Ca2PbO4 (Pbam)
functional: DFT (r2SCAN)
r2SCAN electronic dielectric constant: 4.26

BiGaO₃ (Pcca, No. 54)
functional: Boltzmann equation in r2SCAN
off-diagonal share of the lattice thermal conductivity at 300 K from r2SCAN Boltzmann transport: 15.58 %
lattice thermal conductivity anisotropy ratio κ_max/κ_min at 300 K (BTE, r2SCAN): 2.16
lowest directional κL at 300 K (r2SCAN, phonon BTE): 1.86 W/mK
average frequency-normalised phonon broadening at 300 K at the r2SCAN level: 2.8 %
lattice thermal conductivity (κxx + κyy + κzz)/3 at 300 K (r2SCAN, BTE): 2.99 W/mK

InGeS3 (R-3), temperature: 300
functional: r2SCAN+rVV10
r2SCAN-BTE phonon thermal conductivity at 300 K, maximised over all directions: 7.41 W/mK
r2SCAN-BTE orientationally averaged lattice thermal conductivity at 300 K in the isotopically pure limit: 5.58 W/mK
τ_4ph⁻¹/τ_tot⁻¹ for heat-carrying modes (r2SCAN-BTE, T = 300 K): 6.5 %
mean free path above which phonons carry half of the heat at 300 K (Boltzmann transport, r²SCAN): 62.0 nm
r2SCAN phonon thermal conductivity in the a direction at 300 K from Boltzmann transport theory: 7.41 W/mK
r2SCAN lattice thermal conductivity κL in the b direction at 300 K from the phonon Boltzmann equation: 7.41 W/mK

Ga₂Se₅ (I4/m, No. 87)
functional: r2SCAN+rVV10
modulus of rigidity (G): 27 GPa
Young's modulus of elasticity: 62 GPa

Ba₂MnO₅Ti (Ima2, No. 46)
functional: r2SCAN+U
modulus of rigidity (G): 54 GPa
Young's modulus of elasticity: 135 GPa

Ge₃Te₄ (R3̄m, No. 166), temperature: 300
functional: r2SCAN+rVV10
τ_4ph⁻¹/τ_tot⁻¹ for heat-carrying modes (r2SCAN-BTE, T = 300 K): 9.8 %
mean free path above which phonons carry half of the heat at 300 K (Boltzmann transport, r²SCAN): 9.4 nm

Ir₂NiTi (P4/mmm, No. 123), pair: Ir Ni
functional: a learned potential, in random cells that it relaxed and DFT didn't
ordering energy ΔE_ord from a machine-learned interatomic potential, in cells optimised with that potential and not with DFT: 13 meV per atom

CdCl₄Sr (I4₁/a, No. 88)
functional: hybrid DFT (HSE06)
calculated minimum direct band gap: 5.38 eV

Ge₂Pd₁₃ (P1̄, No. 2)
functional: r2SCAN, with independent particles
Im(ñ) of the film at 248 nm: 1.85
film refractive index at 248 nm: 1.53

AsSe₂Y₃ (Immm, No. 71)
functional: DFT (r2SCAN)
mass density: 5.72 g/cm³
ΔE vs. competing phases: -1 meV per atom
cohesive energy: 5.39 eV atom⁻¹
density of states at the Fermi level: 0.39 per eV per atom

ordered Cd₀.₅Zn₀.₅Te (P4̄m2, No. 115)
functional: r2SCAN+rVV10
r2SCAN-BTE phonon thermal conductivity at 300 K, maximised over all directions: 5.93 W/mK

MgN₄Ti₃ (Pm3̄m, No. 221)
functional: DFT (r2SCAN)
total magnetic moment per atom: 0.00 Bohr magnetons per atom

GaInMgO₄ (P4₁22, No. 91)
functional: HSE06, on the structure from r2SCAN
optical dielectric constant ε∞ calculated with HSE06: 3.58

Zn2Al2S5 (C2), temperature: 300
functional: Boltzmann equation in r2SCAN
lattice thermal conductivity (κxx + κyy + κzz)/3 at 300 K (r2SCAN, BTE): 8.93 W/mK
lowest directional κL at 300 K (r2SCAN, phonon BTE): 8.01 W/mK
lattice thermal conductivity anisotropy ratio κ_max/κ_min at 300 K (BTE, r2SCAN): 1.27
average frequency-normalised phonon broadening at 300 K at the r2SCAN level: 1.2 %
relative coherence contribution to the lattice thermal conductivity at 300 K (r2SCAN): 1.02 %

rhombohedral Al₄C₃
functional: hybrid DFT (HSE06)
average volume per atom: 11.4 Å³ per atom
experiment: volume = 11.42 Å³/atom (diffraction)

Ge3Si13 (P1), (10-1) surface
functional: DFT (r2SCAN)
remark: may be polar
specific surface energy: 1.57 J/m²

FeSi-type RuSi (P213)
functional: hybrid DFT (HSE06)
κph(300 K) along a from HSE06 Boltzmann transport calculations: 19.63 W/mK
lattice thermal conductivity along the b axis at 300 K from the Boltzmann transport equation with HSE06: 19.63 W/mK
BTE-predicted c-direction phonon thermal conductivity κph at 300 K in HSE06: 19.63 W/mK
phonon MFP at 50% of cumulative κL at 300 K from the HSE06 Boltzmann transport equation: 73.0 nm
κL,avg (300 K, isotopically pure, BTE, HSE06): 20.71 W/mK
4ph share of heat-carrying phonon scattering at T = 300 K in HSE06: 2.49 %

Al₃Au₂ (P3̄m1, No. 164)
functional: DFT (r2SCAN)
total magnetic moment per atom: 0.00 Bohr magnetons per atom

Be₂GeLa₂O₇ (P4̄2₁m, No. 113)
functional: hybrid DFT (HSE06)
calculated minimum direct band gap: 5.95 eV

CdSnAsP (I212121), temperature: 300, mass of: Cd, mass: 76.7
functional: Boltzmann equation in r2SCAN, with Cd's mass set to 76.7
orientation-averaged phonon thermal conductivity at 300 K from the Boltzmann transport equation using r²SCAN and a modified mass for one element: 13.22 W/mK
largest principal value of the r2SCAN BTE lattice thermal conductivity tensor at 300 K with the mass of one element artificially altered: 13.83 W/mK
lattice thermal conductivity along the least conductive direction at 300 K (BTE, r2SCAN, one element's atomic mass modified): 12.65 W/mK
r2SCAN-BTE phonon thermal conductivity anisotropy factor (highest/lowest direction) at 300 K after changing the atomic mass of one element: 1.09
mean phonon thermal conductivity of the isotopically pure crystal at 300 K from the Boltzmann transport equation in r2SCAN, with the mass of one element altered: 13.44 W/mK
average frequency-normalised phonon broadening at 300 K from Boltzmann transport in r2SCAN with a modified mass for one element: 1.28 %

Cd₂CuGaS₄ (I4̄2m, No. 121), temperature: 300, grain: 20, mass of: Ga, mass: 114.8
functional: Boltzmann equation in r2SCAN, with Ga's mass set to 114.8
mean phonon thermal conductivity κph for 20 nm grains at 300 K from the Boltzmann transport equation with r2SCAN force constants and an altered mass for one atomic species: 1.47 W/mK

AgHfNi (I4mm, No. 107)
functional: DFT (r2SCAN)
average volume per atom: 16.2 Å³ per atom

Ga₂OY₄ (P2₁/m, No. 11)
functional: hybrid DFT (HSE06)
phonon MFP at 50% of cumulative κL at 300 K from the HSE06 Boltzmann transport equation: 21.0 nm
relative contribution of four-phonon processes to the scattering of heat-carrying modes at 300 K, from the Boltzmann transport equation with HSE06: 11.4 %

Ba₇Pt₅ (C2/m, No. 12)
functional: DFT (r2SCAN)
average volume per atom: 35.5 Å³ per atom

Nb5Si4 (P41212)
functional: DFT (r2SCAN)
modulus of rigidity (G): 99 GPa
Young's modulus of elasticity: 254 GPa

Y2Ge (Pnma), (100) surface
functional: r2SCAN+rVV10
specific surface energy: 1.15 J/m²

LaPd₄Y (F4̄3m, No. 216)
functional: DFT (r2SCAN)
E_form: -0.80 eV atom⁻¹

Bi₂TeY₃ (I4/mmm, No. 139)
functional: the bands' velocities (r2SCAN, with PBEsol's spin-orbit correction)
plasma frequency ωp (r²SCAN, with any spin-orbit correction): 3.70 eV

Co₂Ga₃Ti₃ (P6̄2m, No. 189)
functional: DFT (r2SCAN)
total magnetic moment per atom: 0.00 Bohr magnetons per atom

SrNb2O6 (Pnma)
functional: hybrid DFT (HSE06)
total magnetic moment per atom: 0.00 Bohr magnetons per atom

MoNdO₄ (P2₁/c, No. 14), temperature: 300
functional: DFT (r2SCAN)
κph ∥ c (300 K, BTE, r2SCAN): 2.70 W/mK

SeSn₃Te₂ (P3̄m1, No. 164)
functional: Meep, on r2SCAN+rVV10
extinction ratio of the wire-grid polariser at a wavelength of 248 nm: 11.5 dB
wire grid polarizer transmission (248 nm): 40 %